We ran r²SCAN on Pd5Rh8Te5 (space group No. 87) and found that its volume is 16.5 Å3/atom.

When SnMgN2 (space group No. 26) is calculated with r²SCAN, the magnetization M is 0.00 Bohr magnetons per atom.

We ran r2SCAN+rVV10 with independent particles and HSE06's gap, where absorption reaches 1 per μm on Ta2SeI6 (space group No. 2) (gap: HSE06, wavelength: 589, thickness: 500) (remark: by direct transitions alone, 0.16 eV above the indirect gap) and found that its E(α = 1 μm⁻¹) is 1.31 eV.

We ran r²SCAN on Mn2Pt3In2 (space group Cmm2) and found that its calculated band gap is 0.00 eV.

In experiments on Re2LaSi2 (Imma), the volume is 18.08 Å³/atom (diffraction). When Re2LaSi2 (space group No. 74) is calculated with GGA-PBE, the volume is 18.6 Å3/atom.

When NbSiSe4Br4 (space group No. 1) (no spin) is calculated with r2SCAN+rVV10, the E_form is -0.73 eV atom⁻¹.

When Fe2Sr2O5 (Pnma) is measured, the ordered moment is 4.5 μB (for Fe, 77 K). We ran r²SCAN on Fe2Sr2O5 (space group No. 123) and found that its largest atom-resolved magnetic moment is 3.53 μ_B, its μ_0M is 0.00 T and its ferromagnetic stabilization energy relative to the lowest competing magnetic order is -363.4 meV per magnetic atom.

Experiment gives LiMnAs (P4/nmm) a volume of 18.72 Å³/atom (diffraction). We ran r²SCAN on LiMnAs (space group P4222) and found that its volume is 17.9 Å3/atom.

We ran rev-vdW-DF2 on Rb2SeBr6 (space group No. 225) and found that its E_form is -0.97 eV atom⁻¹.

We ran r²SCAN on Ta4Gd3Ge4 (space group No. 139) and found that its mass density is 10.90 g/cm3, its decomposition energy (negative if stable) is 3 meV per atom, its E_coh per atom is 6.04 eV atom⁻¹ and its D(E_F) is 0.24 per eV per atom.

We ran GGA-PBE on AlLiKF5 (space group No. 15) and found that its E_form is -3.26 eV atom⁻¹.

We ran r²SCAN on Fe2GaGe (space group I4/mmm) and found that its E_form is 0.13 eV atom⁻¹.

We ran vdW-DF3-opt2 on Ge2SbTe2 (space group No. 160) and found that its magnetization M is 0.00 Bohr magnetons per atom.

We ran r2SCAN+U fit to orders, mean field on FeCo3Cs3O8 (space group No. 81) (transition: Curie) and found that its MFA Curie temperature from a fit to different magnetic orderings is 1648 K.

When Sc3Bi (space group Pm-3m) is calculated with r²SCAN, the E_form is -0.41 eV atom⁻¹.

We ran r2SCAN+U on La2Mn3O6 (space group P-1) and found that its calculated band gap is 1.42 eV.

We ran rev-vdW-DF2 on InGaS2 (space group P63mc) and found that its magnetization M is 0.00 Bohr magnetons per atom.

We ran r2SCAN+U on NiRb3F5 (space group No. 123) and found that its largest atom-resolved magnetic moment is 1.74 μ_B, its μ_0M is 0.00 T and its ferromagnetic stabilization energy relative to the lowest competing magnetic order is -45 meV per magnetic atom.

When Sn2Pd3Th3Ge (space group No. 186) is calculated with r²SCAN, the volume is 23.6 Å3/atom.

We ran r2SCAN+rVV10 on La2NBr3 (space group No. 72) and found that its magnetization M is 0.00 Bohr magnetons per atom.

When InScNa2Br6 (space group No. 12) is calculated with r2SCAN+rVV10, the E_form is -1.61 eV atom⁻¹.

When N2H6P2F2 (space group No. 7) is calculated with r2SCAN+D4, the magnetization M is 0.00 Bohr magnetons per atom.

We ran r²SCAN on ScCuSrS3 (space group No. 63) and found that its calculated direct gap E_g^dir is 1.34 eV.

We ran PET-OMat, harmonic (on a structure that the potential relaxed and DFT didn't) on Cs3CuO3 (space group P-62m) and found that its wavenumber of the lowest-lying q = 0 optical phonon computed with an ML potential (negative for an unstable mode) is 29 cm^-1, its ω_max(Γ) (MLIP, no LO-TO splitting) is 580 cm^-1, its lowest phonon frequency at cell-doubling wavevectors from a machine-learning potential (negative if imaginary) is -19 cm^-1, its MLIP minimum phonon frequency ω_min (negative if imaginary, otherwise 0) is -19 cm^-1 and its MLIP maximum phonon frequency is 589 cm^-1.